{"formula": "24R-carborundum", "xc": "MACE-MPA-0 (machine-learned potential)", "volume [Å³ per atom]": 10.6, "measured": "volume = 10.37 Å³/atom (24-layer polytype, diffraction)"}
{"formula": "indium gallium aluminum phosphide In2GaAlP4", "sg": "Cm", "xc": "MACE-MPA-0 (machine-learned potential)", "volume [Å³ per atom]": 23.6}